GGA-PBEsol gives CdGa2GeN4 in I-42m a volume of 12.2 Å³/atom.

GGA-PBEsol gives the (100) surface plane of RuFeIr3 in C2/m (9.7 Å film) a ⟨d_NN⟩ of 2.549 angstrom, a film thickness measured between the outermost atomic centers of 8.789 angstrom and a minimum atomic pair distance r_min of 2.517 angstrom.

r²SCAN gives In6AlGaPtO8 in F-43m an average electron effective mass of 0.16 mₑ.

BEEF-vdW gives the (110) surface plane of Ca4In2O in I41/amd (8.6 Å film) a vacuum work function of 3.08 eV.

LDA predicts that a 2D sheet of Hf3S2Se3Te in Cm (2 layers) (remark: doubtful) has an IP of 5.24 eV.

MACE-MPA-0 (machine-learned potential) gives BePb3S4 in P-43m a formation energy from the elements of -0.44 eV atom⁻¹.

MACE-MPA-0 (machine-learned potential) predicts that Ti3IrRh2 in P4/mmm has a softest optical mode frequency at q = 0 (negative if unstable) of 53.16 cm-1.

SOGGA gives the (11-20) surface plane of Mg2CdZnO4 in P3m1 (8.3 Å film) an IP of 5.40 eV.

GGA-PBEsol gives a neutral Zr vacancy in Zr3CoPtNiAl3 in P3 (27-atom cell) a DOS near E_F (about ±0.4 eV) of 0.612 states/eV per atom.

r²SCAN predicts that the (101) surface plane of MgIn2Po4 in I-42m (11.4 Å film) has an IP of 5.12 eV.

WC gives a neutral Rb-site vacancy in Cs3Rb2AuBi2 in R-3m (32-atom cell) (remark: doubtful) a total magnetic moment per cell of 0.375 μ_B and a highest spin magnetic moment among all atomic sites of 0.054 μ_B.

HSEsol gives CuB2C8N8 in C2/m a calculated energy gap of 4.67 eV.

HISS gives SrTiF6 in Fm-3m (remark: doubtful) an average electron effective mass of 4.97 mₑ.

PET-OMAD-S (machine-learned potential) gives InGa4AlN3As3 in P3 a longitudinal sound speed in the polycrystalline material of 5.150 km/s, an aggregate shear-wave velocity V_S of 2.642 km/s and a θ_D from elastic constants of 341.8 K.

GGA-PBEsol predicts that a Ga atom occupying a Si lattice site (site 3 of 3) in Sc2CoPt3Si4 in P-4m2 (1 in 16) has a DOS near E_F (about ±0.4 eV) of 0.501 states/eV per atom.

Experimentally, YbAuIn (P-62m) has a volume of 23.02 Å³/atom (diffraction). r²SCAN gives YbAuIn in P-62m a volume of 22.9 Å³/atom.

HISS gives the (11-20) surface plane of InBP2 in R3m (3.6 Å film) (remark: doubtful: this k-mesh is coarse for a metal) an IP of 5.89 eV.

GGA-PBEsol predicts that the (101) surface plane of BaYCo4P4 in P4/mmm (10.6 Å film) has a ⟨d_NN⟩ of 2.316 angstrom, a film thickness measured between the outermost atomic centers of 9.778 angstrom and a minimum atomic pair distance r_min of 2.078 angstrom.

GGA-PBEsol predicts that the (11-20) surface of MgYCuP2 in P3m1 (8.0 Å film) has a surface energy of 1.13 J m⁻².

mBEEF gives La3Ir3Ga2 in Cmcm a DOS near E_F (about ±0.4 eV) of 0.629 states/eV per atom.

HSE predicts that the (001) surface of Cu2In in Cmcm (4.3 Å film) has a vacuum work function of 4.40 eV.

HSE03 gives a C atom occupying a N lattice site in CaRuBN in P4/nmm (1 in 8) a DOS near E_F (about ±0.4 eV) of 0.434 states/eV per atom.

HSE gives a neutral Au-on-Pd antisite in YPdAuIn in F-43m (32-atom cell, from the pure elements) (remark: doubtful: it includes the strain energy of another functional's geometry) a formation energy E_f of 0.49 eV.

PET-OMat-S (machine-learned potential) predicts that NaIBr2 in P63/mmc has a volume of 39.7 Å³/atom.